GGA-PBEsol gives arsenopyrite (iron arsenide sulfide) a lattice constant a of 5.655 Å, a lattice constant b of 5.587 Å, a lattice constant c of 5.678 Å, a density of 6.509 g/cm³, a mean distance to the nearest neighbour of 2.222 Å and a β of the conventional cell of 112.2 °. In the lab, it shows a = 5.761, b = 5.684, c = 5.767 Å (single crystal, 298 K, single-crystal X-ray diffraction, on the paper's own axes) and a density of 6.07 g/cm³ (arsenopyrite, natural mineral). r²SCAN gives Al substituting for Si (6-fold site) in Si3N4 [I41/amd] (1 in 12) a lattice constant a of 5.485 Å, a lattice constant c of 7.766 Å, a mean distance from the doped site to its 6 nearest neighbours of 1.949 Å and a change in volume per atom of 1.112 %. GGA-PBEsol predicts that Au2PdBi [P4/mmm] has a lattice constant a of 4.085 Å, a lattice constant c of 4.511 Å, a density of 15.65 g/cm³, a mean distance to the nearest neighbour of 2.888 Å and a mean distance from Bi to its 12 nearest neighbours of 2.991 Å. GGA-PBEsol predicts that substitutional Cr on the Mo site in MnB2MoO6 [R-3] (1 in 4) has a lattice constant a of 4.697 Å, a lattice constant c of 14.84 Å, a mean distance from the doped site to its 6 nearest neighbours of 1.990 Å and a change in volume per atom of -1.838 %. GGA-PBE gives Al6Zn [R-3m] a lattice constant a of 2.855 Å and a lattice constant c of 48.55 Å. GGA-PBEsol predicts that Ta2WMoN4 [Cm] has a lattice constant a of 13.24 Å, a lattice constant b of 3.054 Å, a lattice constant c of 5.291 Å, a density of 11.81 g/cm³, a mean distance to the nearest neighbour of 1.959 Å and a β of the conventional cell of 113.5 °. GGA-PBE predicts that substitutional Sn on the Al site (next to 3 As and 1 Sb) in ordered AlAs0.5Sb0.5 [R3m] (1 in 14) has a lattice constant a of 4.277 Å, a lattice constant c of 20.78 Å, a mean distance from the doped site to its 4 nearest neighbours of 2.821 Å and a change in volume per atom of 2.288 %. r²SCAN gives HfZr2TiN4 [P2/m] a lattice constant a of 5.490 Å, a lattice constant b of 3.180 Å and a lattice constant c of 5.513 Å. GGA-PBEsol predicts that Si substituting for Ga in InGaAl2N4 [Pm] (1 in 4) has a lattice constant a of 5.242 Å, a lattice constant b of 3.205 Å, a lattice constant c of 5.622 Å, a mean distance from the doped site to its 4 nearest neighbours of 1.777 Å and a change in volume per atom of -0.530 %. r²SCAN predicts that cotunnite-type barium dihydride has a lattice constant a of 6.792 Å, a lattice constant b of 4.146 Å, a lattice constant c of 7.852 Å, a density of 4.185 g/cm³, a mean distance to the nearest neighbour of 2.665 Å and a shortest distance between two atoms of 2.599 Å. Experiment gives BaH2 (Pnma) a = 6.792, b = 4.168, c = 7.858 Å (diffraction, on the paper's own axes) and a density of 4.16 g/cm³ (orthorhombic, 298 K). GGA-PBEsol predicts that Cd2Hg4S3Te3 [P3m1] has a lattice constant a of 4.370 Å and a lattice constant c of 21.48 Å. GGA-PBEsol predicts that indium gallium zinc oxide [R3m] has a lattice constant a of 3.313 Å, a lattice constant c of 25.75 Å, a density of 6.392 g/cm³, a mean distance to the nearest neighbour of 1.982 Å and a mean distance from Ga to its 5 nearest neighbours of 1.934 Å. As measured, InGaZnO4 (R-3m) has a density of 6.1 g/cm³ (single crystal, epitaxial film, X-ray reflectivity). GGA-PBEsol predicts that GePb3C3Sn [P3m1] has a lattice constant a of 3.853 Å, a lattice constant c of 12.86 Å, a density of 8.523 g/cm³, a mean distance to the nearest neighbour of 2.306 Å and a shortest distance between two atoms of 2.182 Å. GGA-PBEsol gives substitutional Si on the Al site (site 1 of 3) in ordered Ga0.5Al1.5O3 [R3] (1 in 12) a lattice constant a of 4.856 Å, a lattice constant c of 13.11 Å, a mean distance from the doped site to its 6 nearest neighbours of 1.836 Å and a change in volume per atom of 0.918 %. GGA-PBEsol gives Al3Pt2 [P-3m1] (under -0.8% of biaxial strain in the (0001) plane) a lattice constant a of 4.174 Å and a lattice constant c of 5.211 Å. Experimentally, unstrained Al3Pt2 (hexagonal, P-3m1) has a = 4.209 Å. GGA-PBE gives HfSn3O8 [Pmmm] a lattice constant a of 3.232 Å, a lattice constant b of 6.840 Å and a lattice constant c of 6.867 Å.